- alpha-MoSi2 (space group I4/mmm), dilute P solute: r2SCAN meta-GGA solution energy of P relative to its pure element -0.22 eV, enthalpy of dissolution per P atom at saturation 0.46 eV, misfit volume of P -0.6 Å³, heat of solution at saturation minus that from the element 0.68 eV
- Cl1 K2 Nb1 O3(1 0 1) surface (space group I4mm): r2SCAN meta-GGA specific surface energy 0.53 J m⁻²
- Cu3 Ga3 Ir8 Sn5 Ta8(10$\bar{1}$1) surface (space group R3m): r2SCAN meta-GGA (remark: may be polar) specific surface energy 1.87 J m⁻²
- Si1 Sn3 Te4 Zr4 (space group P$\bar{4}$2m): r2SCAN meta-GGA E$_f$ -0.78 eV atom⁻¹
- Hf4 Te23 (space group C2/m): r2SCAN+D4 K$_0$ 16 GPa
- Y1 Zn2 (space group Imma): r2SCAN meta-GGA E$_f$ -0.45 eV atom⁻¹ [experiment: formation enthalpy -143.8 kJ/mol (powder, 298 K, zinc vapour pressure by dew point)]
- NaWO3 (space group Pnma), (101) surface: r2SCAN meta-GGA specific surface energy 1.21 J m⁻²
- scheelite-type zirconium germanate: an optimally tuned hybrid (PBE-based) tuned short-range Fock exchange fraction α 26.4 %, quadratic spread of the Wannier function used to tune the functional 1.02 Å²
- MgAl2GeO6 (space group R-3): r2SCAN meta-GGA D$_{calc}$ 4.52 g/cm^3, energy relative to competing phases 77 meV per atom, cohesive energy E$_c$ 5.74 eV atom⁻¹
- Cd7 Sb2 Te4(1 1 1) surface (space group C2/c): r2SCAN+rVV10 (remark: may be polar) specific surface energy 0.44 J m⁻²
- Co2 Ni1 (space group Immm): r2SCAN meta-GGA D$_{calc}$ 9.19 g/cm^3, energy relative to competing phases 40 meV per atom, cohesive energy E$_c$ 4.68 eV atom⁻¹, density of states at the Fermi energy 1.06 per eV per atom
- Ca2 Pb3 Sr3(10$\bar{1}$1) surface (space group P6$_3$/mcm): r2SCAN meta-GGA vacuum work function 2.61 eV
- Cu3 K1 Sr2 Th1 Zn1 (space group P3m1): r2SCAN+rVV10 E$_f$ -0.09 eV atom⁻¹
- In5 Rh6 Ta1 (space group Cmmm): r2SCAN meta-GGA K$_0$ 178 GPa
- Cr1 Ga1 O3 (space group R$\bar{3}$), ion: O, by: vacancy, directions: 1: a learned potential (on structures that it relaxed and DFT didn't) activation energy for oxygen migration by the vacancy mechanism along the most favourable path, from a machine-learned interatomic potential 1.37 eV
- CaTi6C3O6 (space group P-31m), (0001) surface: r2SCAN meta-GGA specific surface energy 0.94 J m⁻²
- HgMo2Te4 (space group R-3m): r2SCAN+rVV10 volume 26.4 Å³/atom
- Hg1 Mg1 S2 (space group I$\bar{4}$2d): r2SCAN meta-GGA E$_f$ -0.92 eV atom⁻¹
- Ga2 Ni5 Zn3 (space group R$\bar{3}$m), slab: large: r2SCAN meta-GGA H adsorption energy (r2SCAN) -0.56 eV, CH$_3$ adsorption energy (r2SCAN) 0.77 eV, r2SCAN adsorption energy of H relative to that of CH$_3$ -1.34 eV
- Al3 Br2 Li2 Na1 Sb2 Te2 (space group P$\bar{4}$m2): DD-RSH-CAM with spin-orbit coupling theoretical bandgap difference (lowest direct − fundamental, DD-RSH-CAM) 0.00 eV
- TiSi (space group Cmcm), (101) surface: r2SCAN meta-GGA specific surface energy 1.61 J m⁻²
- Al3 Ga1 In4 P8 (space group P1): r2SCAN+rVV10 volume 22.7 Å³/atom
- HgPb3 (space group Pm-3m): r2SCAN meta-GGA E$_f$ 0.02 eV atom⁻¹
- Cd1 H1 P2 (space group C222$_1$): r2SCAN meta-GGA D$_{calc}$ 3.56 g/cm^3, cohesive energy E$_c$ 2.65 eV atom⁻¹
- Mg5 Pb1 Pd5 Rh1(1 0 0) surface (space group I$\bar{4}$m2): r2SCAN meta-GGA specific surface energy 1.17 J m⁻²
- MnP$_2$ (manganese diphosphide) (space group Pnnm): r2SCAN meta-GGA K$_0$ 115 GPa
- O6 Rb1 W2 (space group Fd$\bar{3}$m): r2SCAN meta-GGA E$_f$ -2.31 eV atom⁻¹
- Gd$_2$C (digadolinium carbide) (space group P$\bar{3}$m1): r2SCAN meta-GGA volume 23.5 Å³/atom
- Ga2 In1 Li3 O6 (space group C2/m): r2SCAN+rVV10 net spin moment 0.00 μB per atom
- Pb1 S6 Zn5 (space group C2/m): r2SCAN+rVV10 E$_f$ -0.89 eV atom⁻¹
- Ag1 Re1 Te4 (space group P2$_1$/c): r2SCAN+rVV10 K$_0$ 79 GPa
- Dy4 Ge6 Mg7 (space group C2/m): r2SCAN meta-GGA (remark: 4f levels left out) theoretical VBM–CBM gap 0.00 eV